GFN1-xTB (tight binding) predicts that a sheet of MoSe2 (+0.5% biaxial strain in its plane) has a calculated energy band gap of 1.23 eV.

PBE+U gives NiCaB₃O₇ (#67) a magnetic moment of 0.08 μ_B/atom.

PBE gives Ru a C13 of 175.7 GPa, a C33 of 632.4 GPa and a C44 of 183.7 GPa. As measured, it has a C13 of 168.2 GPa (hcp), a C33 of 624 GPa and a C44 of 189.2 GPa (hexagonal, single crystal, 293 K, ultrasonic).

RPBE gives the strontium titanium oxide SrTiO₃ (#74) (uniaxial strain ∥ [100]: -1.5%) a calculated Eg^dir of 1.772 eV. In experiments on unstrained SrTiO3 (cubic perovskite, Pm-3m), the smallest direct gap is 3.75 eV.